First-principles data

| Crystal | Space group | Method | SOC-corrected r2SCAN band gap [eV] | measured |
|---|---|---|---|---|
| rhombohedral K2SnTe3O12 | R-3m | r2SCAN + spin-orbit coupling | 1.83 | - |
| tetragonal K2SrV4O12 | P4/nbm | r2SCAN + spin-orbit coupling | 3.40 | - |
| KCu2VS4 | Ama2 | r2SCAN + spin-orbit coupling | 1.24 | - |
| orthorhombic CsYZnSe3 | Cmcm | r2SCAN + spin-orbit coupling | 2.50 | band gap 2.29 eV ((001) face, optical) |
| orthorhombic Sr5Sn2As6 | Pbam | r2SCAN + spin-orbit coupling | 0.40 | - |
| monoclinic BaAgTaSe4 | P21/m | r2SCAN + spin-orbit coupling | 1.88 | - |
| orthorhombic AgCuS | Fddd | r2SCAN + spin-orbit coupling | 0.38 | AgCuS (room-temperature orthorhombic (beta), Cmc21): band gap 1.25 eV (powder, 300 K, diffuse reflectance) |
| AcIBrF | R3m | r2SCAN + spin-orbit coupling | 3.71 | - |